Computed values

Pd-Pb compound PdPb$_{2}$ (#140), (100)-oriented surface, 17.2 Å thick film
functional: HSE06
density of states within about 0.2 eV of the Fermi level: 0.439 states/eV per atom

ScCoFeGe2 (I-4m2)
functional: SevenNet-l3i5 (machine-learned potential)
remark: without LO-TO splitting
highest zone-center phonon frequency: 295 cm-1

Hf-Cu-Al compound HfCuAl$_{5}$ (#123)
functional: r²SCAN+SOC
density of states within about 0.4 eV of the Fermi level: 0.400 states/eV per atom

tantalum niobium phosphide (TaNb$_{3}$P$_{4}$) (#8)
functional: r²SCAN
density of states within about 0.4 eV of the Fermi level: 0.477 states/eV per atom
energy of mixing from TaP and NbP in the Cmcm structure: 0.078 meV/atom

Pb3Sn3SeTe5 (P2/m), (110) surface, 3.9 Å film
functional: mBEEF
calculated band gap: 0.0 eV

lanthanum indium germanide (La$_{3}$InGe) (#69)
functional: r²SCAN
density of states within about 0.4 eV of the Fermi level: 0.787 states/eV per atom

Ti2Fe3Sb2 (R3m)
functional: PBEsol
volume: 15 Å³/atom

MgSnPAs (#9)
functional: HSE06
shortest distance between two atoms: 2.520 Å

Ti-Co-Al compound Ti$_{3}$Co$_{5}$Al$_{2}$ (#123), (110)-oriented surface, 4.1 Å thick film
functional: PBEsol
calculated band gap: 0.0 eV

Cd$_{7}$HgS$_{2}$Se$_{6}$ (#156), neutral v$_{\mathrm{S}}$ center (next to 4 Cd), calculated in a cell of 32 atoms
functional: HSE06
calculated widest gap near the Fermi level: 1.657 eV
calculated gap between filled and empty levels: 1.657 eV

L12 VPd$_{3}$, Zr$_{\mathrm{V}}$ center, site fraction 1/8
functional: HSE06
remark: not the ground state; doubtful: the run may have ended in a false, metastable or unconverged electronic or spin state
density of states within about 0.4 eV of the Fermi level: 0.452 states/eV per atom
spin polarisation near the Fermi level: 46.35 %
net spin moment of the cell: 12.01 μB
largest spin moment on one atom: 2.036 μB

Ru6Pt (C2/m), neutral C interstitial, 35-atom cell, Ru-rich
functional: r²SCAN
formation energy: 0.3 eV

Co4PtNi (Pmm2)
functional: LDA
density of states within about 0.2 eV of the Fermi level: 1.122 states/eV per atom
spin polarisation near the Fermi level: -61.72 %
largest spin moment on one atom: 1.653 μB

potassium mercury thallium telluride (KHgTlTe) (#216)
functional: HSE06
volume: 35 Å³/atom

Ag-Cu-Al compound Ag$_{2}$Cu$_{4}$Al (#160)
functional: r²SCAN
volume: 14 Å³/atom

Ga2SeS (R-3m), neutral Ga-on-S antisite, 32-atom cell, from the pure elements
functional: MACE-MPA-0 (machine-learned potential)
remark: doubtful: it includes the strain energy of another functional's geometry
formation energy: 2.7 eV

Ba-In-Ga-Sn compound Ba$_{2}$In$_{3}$Ga$_{4}$Sn (#115), neutral In$_{\mathrm{Ga}}$ center (site 3 of 3), 30-atom cell, μ$_{i}$ = μ$_{i}$(pure element)
functional: PBEsol
formation energy: 0.2 eV

D019 Fe$_{3}$Ga
functional: HSE06
density of states within about 0.4 eV of the Fermi level: 0.370 states/eV per atom
spin polarisation near the Fermi level: -36.85 %
largest spin moment on one atom: 2.991 μB
experiment: Fe3Ga (Fm-3m): ordered moment 2.18 μB (for Fe, 298 K, site D)

Ta$_{4}$GaGeC$_{2}$ (#187), (11$\bar{2}$0)-oriented surface, 4.7 Å thick film
functional: HSE06
remark: doubtful: it includes the strain energy of another functional's geometry
surface energy: 2.6 J/m2

rock-salt CaTe (#225)
functional: WC
calculated band gap: 1.5 eV
experiment: optical gap 4.1 eV

Ge9C (R3m)
functional: PBEsol
formation energy: 0.3 eV/atom

Ba-Mg-Ag compound BaMgAg, (001)-oriented film, ~9 Å thick, indexed on the ordered crystal's axes, outermost Ba replaced by Eu
functional: PBEsol
spin polarisation near the Fermi level: 13.89 %
largest spin moment on one atom: 6.952 μB

silver mercury tin selenide (Ag$_{4}$Hg$_{3}$Sn$_{2}$Se$_{9}$) (#1)
functional: mBEEF
calculated gap between filled and empty levels: 0.000 eV

HfTa (Pm-3m)
functional: optB88-vdW
bulk modulus: 145 GPa

Sr-Pt-Pd-Al compound Sr$_{2}$Pt$_{3}$PdAl$_{4}$ (#115), neutral Al$_{\mathrm{Pt}}$ center (4-fold site), 30-atom cell, μ$_{i}$ = μ$_{i}$(pure element)
functional: r²SCAN+D3(BJ)
formation energy: 2.1 eV

GeSi$_{5}$ (#31)
functional: HSE06
calculated widest gap near the Fermi level: 1.099 eV
calculated gap between filled and empty levels: 1.099 eV

ZrSSe (#10), 2D sheet, N = 3 layers
functional: rVV10
ionization energy: 6.0 eV

Ga3AlN4 (R3m), neutral Ga vacancy (site 2 of 3), 32-atom cell, from the pure elements
functional: HSE06
formation energy: 7.5 eV

V-Ru compound V$_{2}$Ru (#164), (0001)-oriented surface, 13.3 Å thick film
functional: r²SCAN
mean distance to the nearest neighbour: 2.504 Å
distance between the film's outermost nuclei: 12.10 Å
shortest distance between two atoms: 2.439 Å

Ba-Ag-In compound BaAg$_{3}$In (#107), (100)-oriented surface, 7.5 Å thick film
functional: r²SCAN
surface energy: 0.7 J/m2

Ru-Fe-Ga compound Ru$_{4}$FeGa$_{5}$ (#123), (110)-oriented surface, 4.2 Å thick film
functional: HSEsol
calculated band gap: 0.0 eV

chalcopyrite CuGaS$_{2}$ (#122), Se$_{\mathrm{S}}$ center, site fraction 1/16
functional: r²SCAN
lattice constant a: 5.339 Å
lattice constant c: 10.54 Å
mean distance from the doped site to its 4 nearest neighbours: 2.405 Å
change in volume per atom: 1.045 %